DFT results

When Cd2TeSe (P-4m2) is calculated with r2SCAN+rVV10, the volume is 31.4 Å³/atom. We ran PBEsol+DMFT at 600 K, paramagnetic on CrTiNb8O7 (P4/mmm, tetragonal) (double counting: following, bands: pbesol, kelvin: 600) and found that its paramagnet's gap by DMFT is 0.0 eV, its mass enhancement by DMFT is 1.21, its electronic heat capacity coefficient γ by DMFT, per formula unit is 26.9 mJ/(mol K²), its paramagnet's largest lasting local moment along one axis by DMFT is 0.44 μB and its largest instantaneous local moment along one axis by DMFT is 2.05 μB. When beryllium silicate (P2_1/m, monoclinic) is calculated with r²SCAN, the formation energy is -2.90 eV/atom. In the lab, Be2SiO4 (R-3) shows a formation enthalpy of -2117 kJ/mol (298 K). When CaSiO2 (P2_1, monoclinic) is calculated with r²SCAN, the volume is 14.7 Å³/atom. When BaTi2O4 (Pmma) is calculated with r2SCAN+U, the net magnetic moment is 0.00 μB/atom. When IrO2 (P42/mnm) is calculated with r²SCAN, the volume is 10.6 Å³/atom. In the lab, it shows a volume of 10.68 Å³/atom (diffraction). We ran r²SCAN on Fe2CoGe (P4/mmm, tetragonal) and found that its net magnetic moment is 1.81 μB/atom. Measurements on Fe2CoGe (F-43m) find a saturation moment per atom of 1.35 μB (polycrystal, 5 K, SQUID magnetometry at 5 T). We ran r²SCAN on Sr3YGaN4 (P21/m) (no spin) and found that its formation energy is -0.95 eV/atom. We ran r2SCAN+rVV10 on YCuAlP (P4/nmm, tetragonal) and found that its volume is 18.1 Å³/atom. We ran r²SCAN on OsNbO4 (P2_1/c, monoclinic) and found that its density is 8.78 g/cm³, its energy above competing phases is 117 meV/atom and its cohesive energy is 6.28 eV/atom. When Pr5As2O10Cl (C2/m, monoclinic) is calculated with r2SCAN+rVV10, the volume is 16.2 Å³/atom. When KSr2LaFe2Os2O12 (P4/mmm, tetragonal) is calculated with r2SCAN+U, the shear modulus is 98 GPa and the Young's modulus is 249 GPa. When Nb6NiAl (Pm-3) is calculated with r²SCAN, the shear modulus is 77 GPa and the Young's modulus is 202 GPa. When MoCrAl2Ge2 (P3_112, trigonal) is calculated with r²SCAN, the formation energy is -0.17 eV/atom. We ran r2SCAN+U on CuFeRh2O5 (Cmcm, orthorhombic) and found that its formation energy is -0.95 eV/atom. When ThFe4Si (P3m1, trigonal) is calculated with r²SCAN, the formation energy is -0.14 eV/atom. When α-Al4SiC4 is calculated with HSE06, the computed band gap is 1.05 eV. In the lab, Al4SiC4 (P63mc) shows a band gap of 2.4 eV (hexagonal, single crystal, UV-Vis-NIR transmittance). We ran r2SCAN+rVV10 on MoAu3P2 (P2_1/m, monoclinic) and found that its density is 11.99 g/cm³, its energy above competing phases is 46 meV/atom, its cohesive energy is 4.33 eV/atom and its states at Fermi level is 0.20 per eV per atom. We ran r²SCAN on ScHfSi (Pmc2_1, orthorhombic) and found that its net magnetic moment is 0.00 μB/atom. We ran r2SCAN+U+rVV10 on W3O8 (Cmmm, orthorhombic) and found that its formation energy is -2.11 eV/atom. When W3O8 (monoclinic) is measured, the formation enthalpy is -2274 kJ/mol (298 K). When Ga2ReN3 (P3, trigonal) is calculated with r²SCAN, the formation energy is -0.35 eV/atom. We ran r²SCAN on Zr2WB4N (R-3m, rhombohedral) and found that its formation energy is -0.92 eV/atom. When Cr4Zr3Se12 (P3, trigonal) is calculated with r2SCAN+rVV10, the density is 5.54 g/cm³, the cohesive energy is 4.60 eV/atom and the states at Fermi level is 0.043 per eV per atom. We ran r²SCAN on Sc3O5 (P-6m2, hexagonal) and found that its formation energy is -3.32 eV/atom.